Simulation summary

| Crystal | Symmetry | System | Functional | Theoretical band gap Eg [eV] | measured |
|---|---|---|---|---|---|
| (001)-oriented cubic MgO surface | Fm3̄m | 6.2 Å thick film | GGA-PBE | 3.59 | bulk MgO (rock-salt, Fm-3m): band gap 8.0 eV (approximate value) |
| rock-salt ScN | Fm-3m | (110) surface, 9.5 Å film | RPBE | 0.43 | bulk ScN (rock salt, Fm-3m): band gap 1.2 eV (ARPES) |
| TiVSe2Te2 | Pm | - | DFT-LDA | 0.00 | - |
| monoclinic Cs₂HgCl₄ | P2₁ | - | HSE06@PBE | 4.32 | - |